When ScB3C (Pbam, #55) is calculated with DFT (r2SCAN), the V/N is 9.8 Å³/atom.

We ran DFT (r2SCAN) on SrAlSnH (P4/nmm) and found that its V/N is 22.1 Å³/atom.

We ran hybrid DFT (HSE06) on LiMnP (P4/nmm, #129) and found that its V/N is 17.0 Å³/atom.

We ran DFT (r2SCAN) on HfFeIr2 (Fm-3m, #225) and found that its V/N is 15.5 Å³/atom.

We ran DFT (r2SCAN) on Ca3Y4Te9 (R-3m) and found that its V/N is 34.7 Å³/atom.

When RbKO (F-43m, #216) is calculated with r²SCAN+rVV10, the V/N is 23.1 Å³/atom.

We ran r²SCAN+rVV10 on Bi2Hg3S2Cl8 (C2/m, #12) and found that its V/N is 26.5 Å³/atom. In the lab, Bi2Hg3S2Cl8 (C2/m) shows a volume of 26.40 Å³/atom (293 K, diffraction).

When Zn3InGaO6 (R3m) is calculated with DFT (r2SCAN), the V/N is 11.7 Å³/atom.

We ran r²SCAN+U on Ba2FeReO6 (I4/mmm, #139) and found that its V/N is 13.4 Å³/atom.

When SrP2N4 (Imm2, #44) is calculated with DFT (r2SCAN), the V/N is 12.5 Å³/atom.

We ran r²SCAN+U on Rb2MgMnF6 (P4/mmm, #123) and found that its V/N is 14.3 Å³/atom.

We ran hybrid DFT (HSE06) on LuAgF4 (Cm, #8) and found that its V/N is 12.8 Å³/atom.

When KAc2CuSe4 (I-42d, #122) is calculated with r²SCAN+rVV10, the V/N is 28.0 Å³/atom.

We ran DFT (r2SCAN) on Ni3Pt3Ge2Si (P-62m, #189) and found that its V/N is 13.2 Å³/atom.

When NiFeO2(OH)2 (P1, #1) is calculated with r²SCAN+rVV10, the V/N is 7.7 Å³/atom.

When CrSbS (P213, #198) is calculated with r²SCAN+rVV10, the V/N is 19.8 Å³/atom.

We ran LAK on LiSrP (P-6m2, #187) and found that its V/N is 22.7 Å³/atom.

We ran DFT (PBE) on ZrVW (P-4m2, #115) and found that its V/N is 17.7 Å³/atom.

We ran DFT (PBE) on CsTl4Cl5 (I4/m, #87) and found that its V/N is 36.7 Å³/atom.

When TlGaCr2O8 (C2/m) is calculated with DFT (r2SCAN), the V/N is 15.2 Å³/atom.

When Si3O5(OH)2 (C2, #5) is calculated with DFT (r2SCAN), the V/N is 12.0 Å³/atom.

When MoSi2N4 (P63/mmc, #194) is calculated with DFT (r2SCAN), the V/N is 10.4 Å³/atom.

When CsAcO2 (R-3m, #166) is calculated with r²SCAN+rVV10, the V/N is 22.5 Å³/atom.

We ran DFT (r2SCAN) on LaNiAs (P-6m2, #187) and found that its V/N is 20.6 Å³/atom.